AlIn3Zn2O8 in R-3m, No. 166 by GGA-PBEsol => atomic volume 11.9 Å³/atom
kesterite Cu2ZnSnSe4 in I-4, at 4.5 GPa by r2SCAN+rVV10 => atomic volume 21.5 Å³/atom; vs measured: Cu2ZnSnSe4 (I-42m) at ambient pressure: volume = 22.93 Å³/atom (diffraction)
MgGaAlSeS2Te in P1 by PET-OMat-S+D3(BJ) (machine-learned potential) => atomic volume 24.7 Å³/atom
WTaCN in P-6m2, No. 187 by optB88-vdW => atomic volume 10.8 Å³/atom